DFT results

formula & space group & case & method & calculated smallest direct gap [eV] & measured \\
\hline
Pb$_3$SnTi$_2$O$_9$ & P-3m1, no. 164 & - & HSE06 & 3.871 & - \\
NaNbO$_2$S & P4/mmm, no. 123 & - & HSE06 & 1.644 & - \\
LiInPCl & R3m, no. 160 & at 8 GPa & PBE+D3 & 1.340 & - \\
ordered Mg$_3$P$_{0.5}$As$_{1.5}$ & R-3m, no. 166 & - & PBEsol & 0.744 & - \\
trigonal Se & P3$_2$21, no. 154 & -1% (0001) biaxial strain & HSE06@PBE & 0.948 & unstrained Se (P3221): smallest direct gap = 1.95 eV (at an unstated temperature) \\
ordered Mg$_{0.5}$Hg$_{0.5}$Se & P3m1, no. 156 & - & HSE06@PBE & 1.168 & - \\
GeTiO4 & Cmmm & - & SCAN & 1.645 & - \\
GaZnInO$_4$ & R3m, no. 160 & - & GW (G0W0 from PBE) & 2.874 & GaZnInO4 (R-3m): band gap = 3.5 eV (single crystal) \\
Ba$_2$TiSnO$_6$ & Pmm2, no. 25 & (001) in-plane biaxial strain of +1.5%, no out-of-plane cell relaxation & r2SCANh & 3.316 & - \\
ordered ZnSe$_{0.5}$Te$_{0.5}$ & R3m, no. 160 & uniaxial [0001] strain of +3% & LDA & 0.338 & unstrained ZnSe0.5Te0.5 (alloy, F-43m): band gap = 2.12 eV \\
ordered AlP$_{0.75}$As$_{0.25}$ & Pm, no. 6 & +0.75% (100) biaxial strain & HSE06@PBE & 2.142 & - \\
2H delafossite AgAlO$_2$ & - & - & PBE0@PBE & 4.947 & - \\